PBEsol run on NaInSe2 in R-3m, at 2 GPa finished: calculated band gap = 1.00 eV
PBEsol run on AlGaN2 in P-4m2, No. 115 finished: minimum optical phonon frequency ω_min at the Γ point (imaginary modes negative) = 161.0 cm⁻¹, lattice thermal conductivity at 300 K, averaged over x, y and z = 104.5 W/m-K, κL (⊥ c, 300 K) = 121.6 W/m-K, c-axis component of the lattice thermal conductivity tensor at 300 K = 70.21 W/m-K, average lattice thermal conductivity of the isotopically pure crystal at 300 K = 112.1 W/m-K
r²SCAN run on Ag2InGa in P4/mmm, No. 123 (remark: doubtful) finished: average electron speed at the Fermi level = 11.80 10⁵ m/s
MACE-MPA-0 (machine-learned potential) run on cubic BAs in F-43m, +1.2% biaxial strain in the (110) plane finished: energy relative to the unstrained structure = 3.924 meV/atom, average of the two in-plane principal stresses (tension taken as positive) = 3.760 GPa
HSEsol run on zincblende CdSe finished: calculated lowest direct band-gap energy E_dir = 1.355 eV [experimental value: band gap = 1.7 eV (zincblende, 300 K)]
PET-OMAD-S (machine-learned potential) run on delta-AuSn in P6_3/mmc, No. 194, +1% isotropic strain within the (11-20) plane finished: energy relative to the unstrained structure = 1.431 meV/atom, average of the two in-plane principal stresses (tension taken as positive) = 1.003 GPa
PBEsol run on ScGaAl2N4 in R3m, No. 160 finished: C33 = 546.0 GPa, C44 = 135.7 GPa, Poisson's ratio (Voigt–Reuss–Hill average) = 0.225, speed of sound (longitudinal, polycrystalline) = 9.511 km/s, shear sound speed (polycrystalline) = 5.665 km/s, elastic Debye temperature θD = 888.2 K
PBEsol run on MgGeO2 in R-3m, No. 166 (remark: without LO-TO splitting) finished: maximum zone-center phonon frequency (no LO-TO splitting) = 487 cm⁻¹
HSE06@PBE run on CaCN2 in R-3m, No. 166 finished: calculated lowest direct band-gap energy E_dir = 5.590 eV
rSCAN run on α-Ta2C in P-3m1, No. 164, 3 GPa finished: density of states N(E) averaged over approximately EF ± 0.2 eV = 0.228 states/eV per atom
SevenNet-l3i5 (machine-learned potential) run on W3Re2 in R-3m, No. 166 finished: ΔHf = 0.04 eV/atom
PBEsol run on dolomite CaMgC2O6 in R-3, No. 148, 12 GPa finished: volume = 9.6 Å³ per atom [experimental value: CaMgC2O6 (R-3) at ambient pressure: volume = 10.67 Å³/atom (297 K, diffraction)]